Calculated properties

[SevenNet-l3i5 (machine-learned potential)] RbK2TlCl4 (P2/m, #10): lowest ω_opt(Γ) (< 0 if imaginary) = 27.95 cm^-1
[DFT-HSE06] Nb4WCr (P4/mmm, #123): theoretical bandgap energy = 0.00 eV
[DFT-HSE06] ZnPd3Cu4 (Im-3m, #229): electronic density of states near the Fermi level (within about 0.4 eV) = 0.229 states/eV per atom, ω_max(Γ) of the simulation cell = 238.1 cm^-1
[DFT-HSE06] rock-salt ZrN (Fm-3m, #225), (111) biaxial strain, ε = -1.6%: theoretical bandgap energy = 0.00 eV [expt.: unstrained ZrN (Fm-3m): band gap = 0 eV (a metal, no gap)]